Calculated properties

Compound  Space group  System  Theory  Result  experiment
α-quartz BeF2  P3_121  -  GGA-PBEsol  cell volume per atom 11 Å³/atom  volume 11.21 Å³/atom (100 K, diffraction)
W  -  (110) film, about 11 Å thick, with Ti for the outermost W  GGA-PBE  net spin moment 0.0 μB/atom  -